CdSnP2 [R3m], (11-20) surface, 8.5 Å film; PBEsol+D3(BJ); computed bandgap energy 0.54 eV [observed: bulk CdSnP2 (I-42d): band gap 1.17 eV]